[DFT (PBEsol)] HgNa4P2 in R-3m, #166: density = 3.251 g/cm³, mean distance to the nearest neighbour = 2.684 Å, lattice constant a = 4.970 Å, lattice constant c = 25.39 Å, mean distance from the Na site to its first shell of neighbours = 3.191 Å; vs measured: a = 5.008, c = 25.447 Å (diffraction)
[rev-vdW-DF2] ordered Cd0.5Zn0.5S0.5Se0.5 in P-6m2, #187: density = 4.540 g/cm³, mean distance to the nearest neighbour = 2.475 Å, lattice constant a = 4.139 Å, lattice constant c = 14.24 Å, mean distance from the Cd site to its 3 nearest neighbours = 2.467 Å
[DFT (PBE)] TaNbSe8 in P422: density = 6.455 g/cm³, mean distance to the nearest neighbour = 2.601 Å, lattice constant a = 5.997 Å, lattice constant c = 6.479 Å, mean distance from the Se site to its 5 nearest neighbours = 2.810 Å
[DFT (PBE)] cubic SrTiO3 in Pm-3m, -1.2% biaxial strain in the (110) plane: density = 5.061 g/cm³, mean distance to the nearest neighbour = 2.116 Å, shortest distance from Sr to its first shell of neighbours = 2.753 Å, longest distance from Sr to its first shell of neighbours = 2.808 Å, strain normal to the (110) plane = 0.751 %; vs measured: unstrained SrTiO3 (Pm-3m): density = 5.1 g/cm³
[rev-vdW-DF2] PbGe2SiTe5 in P3m1, #156: density = 6.560 g/cm³, mean distance to the nearest neighbour = 2.881 Å, lattice constant a = 4.148 Å, mean distance from the Si site to its 6 nearest neighbours = 2.854 Å
[DFT (PBE)] Ga2InAs3 in Imm2, #44: density = 5.175 g/cm³, mean distance to the nearest neighbour = 2.517 Å, lattice constant a = 4.164 Å, lattice constant b = 12.50 Å, lattice constant c = 5.905 Å, mean distance from the As site to its 4 nearest neighbours = 2.555 Å
[DFT (PBE)] ordered K0.5Rb0.5MnF3 in Fm-3m, #225, +2.25% biaxial strain in the (001) plane: density = 3.600 g/cm³, mean distance to the nearest neighbour = 2.322 Å, shortest distance from F to its first shell of neighbours = 2.103 Å, longest distance from F to its first shell of neighbours = 2.186 Å, strain normal to the (001) plane = -1.627 %
[DFT (PBEsol)] AgKH2O2 in Pma2, #28: density = 4.205 g/cm³, mean distance to the nearest neighbour = 1.476 Å, lattice constant a = 6.990 Å, lattice constant b = 6.616 Å, lattice constant c = 3.091 Å, mean distance from the K site to its 10 nearest neighbours = 2.772 Å
[DFT (PBEsol)] CaGeCO in R3m, #160: density = 3.519 g/cm³, mean distance to the nearest neighbour = 2.037 Å, lattice constant a = 3.555 Å, lattice constant c = 18.20 Å, mean distance from the Ca site to its 4 nearest neighbours = 2.355 Å
[r2SCAN meta-GGA] SnInPd3Ni3 in Pmm2, #25: density = 9.549 g/cm³, mean distance to the nearest neighbour = 2.516 Å, lattice constant a = 2.912 Å, lattice constant b = 7.528 Å, lattice constant c = 5.783 Å, mean distance from the Pd site to its first shell of neighbours = 2.805 Å
[DFT (PBE)] PtPdSn2 in P-3m1: density = 10.74 g/cm³, mean distance to the nearest neighbour = 2.767 Å, lattice constant a = 4.164 Å, lattice constant c = 5.547 Å, mean distance from the Pd site to its 8 nearest neighbours = 2.783 Å
[DFT (PBE)] NiCoRu2 in P3m1, #156: density = 10.57 g/cm³, mean distance to the nearest neighbour = 2.528 Å, lattice constant a = 2.660 Å, lattice constant c = 8.196 Å, mean distance from the Co site to its 12 nearest neighbours = 2.589 Å
[DFT (PBE)] ordered SnS0.5Se0.5 in R-3m, #166: density = 5.497 g/cm³, mean distance to the nearest neighbour = 2.955 Å, lattice constant a = 4.208 Å, lattice constant c = 20.60 Å, mean distance from the Sn site to its 6 nearest neighbours = 2.975 Å
[DFT (PBEsol)] ordered NaTa0.5Nb0.5O3 in Pm, #6: density = 5.601 g/cm³, mean distance to the nearest neighbour = 2.047 Å, lattice constant a = 3.971 Å, lattice constant b = 3.931 Å, lattice constant c = 7.898 Å, β of the conventional cell = 90.25 °
[rev-vdW-DF2] VMoSeTe3 in P-3m1: density = 7.038 g/cm³, mean distance to the nearest neighbour = 2.653 Å, lattice constant a = 3.491 Å, lattice constant c = 27.21 Å, mean distance from the V site to its 6 nearest neighbours = 2.684 Å
[DFT (PBE)] Mn2NiAuBi2 in R3m: density = 10.12 g/cm³, mean distance to the nearest neighbour = 2.662 Å, lattice constant a = 4.474 Å, lattice constant c = 22.25 Å, mean distance from the Bi site to its first shell of neighbours = 2.911 Å
[DFT (PBEsol)] GaB6As5Sb2 in R3m, #160: density = 5.568 g/cm³, mean distance to the nearest neighbour = 2.109 Å, lattice constant a = 3.553 Å, lattice constant c = 61.61 Å, mean distance from the B site to its 4 nearest neighbours = 2.153 Å
[DFT (PBE)] H4MgO2Cl2 in C2/m, #12: density = 1.749 g/cm³, mean distance to the nearest neighbour = 1.375 Å, lattice constant a = 8.183 Å, lattice constant b = 8.508 Å, lattice constant c = 3.733 Å, β of the conventional cell = 106.4 °; vs measured: a = 7.389, b = 8.55, c = 3.649 Å (powder, on the paper's own axes)
[DFT-LDA] InV2O4 in Fd-3m, #227 (remark: not the ground state): density = 5.926 g/cm³, mean distance to the nearest neighbour = 2.028 Å, lattice constant a = 8.569 Å, mean distance from the In site to its 4 nearest neighbours = 2.086 Å
[DFT (PBEsol)] MgGeZnO3 in P3m1, #156: density = 4.444 g/cm³, mean distance to the nearest neighbour = 1.997 Å, lattice constant a = 3.244 Å, lattice constant c = 8.624 Å, mean distance from the Ge site to its 4 nearest neighbours = 2.205 Å
[DFT (PBEsol)] rock-salt TiN in Fm-3m, -1.5% biaxial strain in the (001) plane: density = 5.660 g/cm³, mean distance to the nearest neighbour = 2.071 Å, shortest distance from Ti to its first shell of neighbours = 2.071 Å, longest distance from Ti to its first shell of neighbours = 2.117 Å, strain normal to the (001) plane = 0.680 %; vs measured: unstrained TiN (face-centred cubic, Fm-3m): density = 5.43 g/cm³
[DFT (PBEsol)] SnTiSr2O6 in P4/m, #83: density = 5.787 g/cm³, mean distance to the nearest neighbour = 2.100 Å, lattice constant a = 5.584 Å, lattice constant c = 4.029 Å, mean distance from the Ti site to its 6 nearest neighbours = 1.968 Å
[DFT (PBEsol)] EuPtAlZn2 in Imm2: density = 8.943 g/cm³, mean distance to the nearest neighbour = 2.637 Å, lattice constant a = 4.008 Å, lattice constant b = 4.202 Å, lattice constant c = 11.13 Å, mean distance from the Zn site to its first shell of neighbours = 2.566 Å
[DFT (PBE)] ordered Hf0.5Ti0.5O2 in R-3m, #166: density = 7.903 g/cm³, mean distance to the nearest neighbour = 2.112 Å, lattice constant a = 3.528 Å, lattice constant c = 16.98 Å, mean distance from the Ti site to its 8 nearest neighbours = 2.121 Å; vs measured: Hf0.5Ti0.5O2 (Pbcn): density = 7.21 g/cm³
[DFT (PBE)] BaCsClBr2 in P4/mmm, #123: density = 3.184 g/cm³, mean distance to the nearest neighbour = 3.346 Å, lattice constant a = 6.362 Å, lattice constant c = 5.997 Å, mean distance from the Ba site to its 6 nearest neighbours = 3.120 Å
[DFT (PBEsol)] rock-salt ZrN in Fm-3m: density = 7.397 g/cm³, lattice constant a = 4.555 Å; vs measured: density = 7.32 g/cm³ (cubic, 293 K), a = 4.62 Å (NaCl type (B1))
[DFT (PBEsol)] Al2InP3 in P3m1, #156: density = 3.290 g/cm³, mean distance to the nearest neighbour = 2.390 Å, lattice constant a = 3.962 Å, lattice constant c = 9.718 Å, mean distance from the P site to its 4 nearest neighbours = 2.429 Å
[r2SCAN meta-GGA] cubic double perovskite Sr2MgTeO6: density = 5.653 g/cm³, mean distance to the nearest neighbour = 2.104 Å, lattice constant a = 7.922 Å, mean distance from the Sr site to its 12 nearest neighbours = 2.802 Å
[PBE+D3(BJ)] In2O3 in Fdd2: density = 7.382 g/cm³, mean distance to the nearest neighbour = 2.127 Å, lattice constant a = 10.41 Å, lattice constant b = 15.04 Å, lattice constant c = 3.191 Å, mean distance from the In site to its 3 nearest neighbours = 2.157 Å; vs measured: In2O3 (D5_3, Ia-3): density = 7.179 g/cm³
[DFT (PBEsol)] PbSi3C2Ge2 in R3m: density = 5.906 g/cm³, mean distance to the nearest neighbour = 2.152 Å, lattice constant a = 3.162 Å, lattice constant c = 44.90 Å, mean distance from the Pb site to its first shell of neighbours = 2.425 Å
[PBE+D3(BJ)] TePBr in P-6m2, #187: density = 5.590 g/cm³, mean distance to the nearest neighbour = 2.884 Å, lattice constant a = 3.538 Å, lattice constant c = 13.07 Å, mean distance from the Te site to its 6 nearest neighbours = 3.097 Å
[DFT (PBE)] Al2CuPt in P4/mmm, #123: density = 9.189 g/cm³, mean distance to the nearest neighbour = 2.631 Å, lattice constant a = 3.126 Å, lattice constant c = 5.781 Å, mean distance from the Pt site to its 8 nearest neighbours = 2.660 Å